First-principles data

## cubic TiS2 (Fd-3m), +2% biaxial strain in the (110) plane
LDA results
V/N: 18 A^3/atom
experiment: unstrained TiS2 (C2/m): volume = 39.12 Å³/atom (diffraction)

## SmCuO3 (#221)
SevenNet-0 (machine-learned potential) results
V/N: 11 A^3/atom

## NiCuAl4 (#156), ε_biax = -3% in the (10-10) plane
GGA-PBEsol results
V/N: 13 A^3/atom

## Cs2PbF2Br4 (#139)
GGA-PBEsol results
V/N: 33 A^3/atom

## CrSiO3 (#51)
rev-vdW-DF2 results
remark: not the ground state
V/N: 12 A^3/atom

## C6H10BrNO2 (#2)
r²SCAN+D3(BJ) results
V/N: 9 A^3/atom

## Be2Sn2P3Bi (#5)
GGA-PBEsol results
V/N: 22 A^3/atom

## VSnS2Se2 (Pm), +4.5% biaxial strain in the (100) plane
rev-vdW-DF2 results
V/N: 23 A^3/atom

## MgHg4S3Se2 (R3m)
HSE12 results
V/N: 26 A^3/atom

## Pd4Cu3Ge (#139)
PET-MAD-S 1.6 (machine-learned potential) results
V/N: 13 A^3/atom

## Fe3CoPtNi7 (#47), ε_biax = -1% in the (001) plane
EAM (force field) results
V/N: 11 A^3/atom

## Y2P (#129)
PET-MAD-S 1.6 (machine-learned potential) results
V/N: 24 A^3/atom

## BaScRhO6 (P-31c), -2% biaxial strain in the (0001) plane
r²SCAN results
V/N: 15 A^3/atom

## Hf3Nb3Pt2 (#25), under uniaxial strain of -3% in the [010] direction
HSE results
V/N: 18 A^3/atom

## Mn4P3 (#12)
r²SCAN results
remark: doubtful
V/N: 13 A^3/atom

## LaPb2TaO6 (I4/m)
r²SCAN results
V/N: 15 A^3/atom

## LaSH (#187)
LDA results
V/N: 17 A^3/atom

## GaCl3 (P-1), at 2 GPa
rev-vdW-DF2 results
V/N: 23 A^3/atom
experiment: GaCl3 (C2/m) at ambient pressure: volume = 29.31 Å³/atom (diffraction)

## PdPtAuZn (I4/mmm)
HSE results
V/N: 15 A^3/atom

## CdSbP (#5)
LDA results
V/N: 25 A^3/atom

## HgBe3S3Te (#160)
r²SCAN results
V/N: 19 A^3/atom

## HoMg2 (Fd-3m)
MACE-MPA-0 (machine-learned potential) results
V/N: 26 A^3/atom

## Ba2FeCu3Ga10 (#8), at 10 gigapascals
r²SCAN results
V/N: 17 A^3/atom

## PdAuSb4 (#123)
WC results
V/N: 25 A^3/atom